First-principles data

When ReIr3 in P63/mmc is calculated with DFT-r2SCAN, the average volume per atom is 14.2 A^3/atom.
When KLa2Y2In2N3 in R-3m is calculated with DFT-r2SCAN (remark: the magnetic order is undecided), the maximum atomic magnetic moment μ_max is 0.08 Bohr magnetons, the net magnetization is 0.05 T and the magnitude of the spin polarization at the Fermi level is 30 %.
When Ba7Ca8Cu(O2)16 in P1 is calculated with PBE0 (remark: the magnetic order is undecided), the maximum atomic magnetic moment μ_max is 0.62 Bohr magnetons and the net magnetization is 0.02 T.
When CaF2-type nickel disilicide (temperature: 1200) is calculated with PET-MAD, the difference between the highest and lowest coefficients of linear thermal expansion along the lattice axes over 300–1200 K, from molecular dynamics with a universal machine-learning interatomic potential is 0.0 ppm/K.
When a (110) slab of Ba24HgHf5O36 in P-1 is calculated with DFT-r2SCAN, the surface energy per unit area is 0.73 J/m^2.
We ran HSEsol on In16SbTe7S16 in Cmm2 and found that its calculated band-gap energy is 1.73 eV.
When ordered Ge0.5Si1.5HBr in Pm is calculated with r2SCAN+rVV10, the enthalpy of formation is -0.20 eV atom⁻¹.
When H at an interstitial site in Cd3TeI4 in I-4m2 is calculated with the study of a defect (r2SCAN+rVV10, against HSE06's band edges), the defect formation enthalpy at mid-gap E_F under the growth conditions most favourable to the defect is 1.91 eV.
When a neutral O vacancy in MgV2O4 in I41/amd (O-rich regime) is calculated with DFT-r2SCAN, the E_form is 5.99 eV.
We ran DFT-r2SCAN on a (0001) slab of K2Zr6O6N3 in P-31m and found that its surface energy per unit area is 0.37 J/m^2.
We ran r2SCAN+rVV10 on KZnAs in P63/mmc (elements: metals) and found that its E_form of the lowest-energy stoichiometric antisite pair is 2.73 eV.
When Zn on Ga's site in CsGaSe2 in C2/c is calculated with the study of a defect (r2SCAN, against HSE06's band edges, with one trapped carrier's self-interaction removed), the defect formation enthalpy at mid-gap E_F under the growth conditions most favourable to the defect is -0.13 eV.
We ran r2SCAN+rVV10 on Hg6Al(BF4)As2Te2F4 in P3m1 and found that its average volume per atom is 21.5 A^3/atom.
We ran r2SCAN+rVV10 on RhCuGa2 in P4222 and found that its K_0 is 173 GPa.
When HfTa2B6 in P6/mmm is calculated with DFT-PBEsol, the crystal density is 12.10 g/cm³, the decomposition energy (negative if stable) is 16 meV atom⁻¹ and the total DOS at the Fermi energy is 0.24 per eV per atom.
When orthorhombic TiNiSi in Pnma (slab: large) is calculated with DFT-r2SCAN, the r²SCAN ΔE_ads(H) is -1.02 eV.
When a (102) slab of TmNiC2 in Amm2 (without spin polarization) is calculated with DFT-r2SCAN, the surface energy per unit area is 1.78 J/m^2.
We ran DFT-r2SCAN on Ru3Ga2Al2 in I4/mmm and found that its magnetic moment per atom is 0.00 μB per atom.
We ran r2SCAN+rVV10 on ZnInGeAs3 in Cm and found that its enthalpy of formation is -0.24 eV atom⁻¹.
When ZnInF3 in Pm-3m is calculated with DFT-r2SCAN, the average volume per atom is 14.0 A^3/atom.
In the lab, Tl4V2O7 (phase not stated) shows a density of 8.21 g/cm³ (292 K). When Tl4V2O7 in P-3m1 is calculated with DFT-r2SCAN, the crystal density is 7.21 g/cm³, the decomposition energy (negative if stable) is -16 meV atom⁻¹ and the E_coh is 4.76 eV atom⁻¹.
Experiment gives LaN (Fm-3m) a volume of 18.50 Å³/atom (diffraction). When zinc blende lanthanum nitride is calculated with DFT-r2SCAN, the average volume per atom is 22.0 A^3/atom.
We ran DFT-r2SCAN on PbZr23Sn8O64 in P-42m and found that its enthalpy of formation is -3.14 eV atom⁻¹.
When Tl4BeAl4Si2S13 in I-4c2 is calculated with DD-r2SCANH with spin-orbit coupling, the calculated band-gap energy is 4.36 eV.
When ordered Cd0.25Zn0.75S in P-43m is calculated with r2SCAN+rVV10, the magnetic moment per atom is 0.00 μB per atom.
When SrPtSb in P-6m2 is calculated with DFT-r2SCAN, the enthalpy of formation is -1.08 eV atom⁻¹.
When KPb3SnV3O12 in P-3 is calculated with DFT-r2SCAN, the average volume per atom is 16.6 A^3/atom.
When CuAl3O6 in R3 is calculated with DFT-HSE06, the calculated minimum direct band gap is 2.88 eV.
When PbAu7TcSb7F48 in P1 is calculated with r2SCAN+rVV10, the shear modulus G is 7 GPa and the Young's modulus E is 20 GPa.
When a (110) slab of Gd3In5 in Cmcm is calculated with DFT-r2SCAN, the work function Φ is 3.88 eV.
When the (001) surface of Pd4Sb in C2/m (sites: 1) is calculated with RPA, on RPBE's structures, the hydrogen adsorption energy in the random phase approximation is -0.46 eV, the sulfur adsorption energy in the random phase approximation is -0.64 eV and the RPA adsorption energy difference ΔE_H* − ΔE_S* is 0.18 eV.
We ran DFT-r2SCAN on beryllium silicon nitride in P41212 and found that its K_0 is 227 GPa.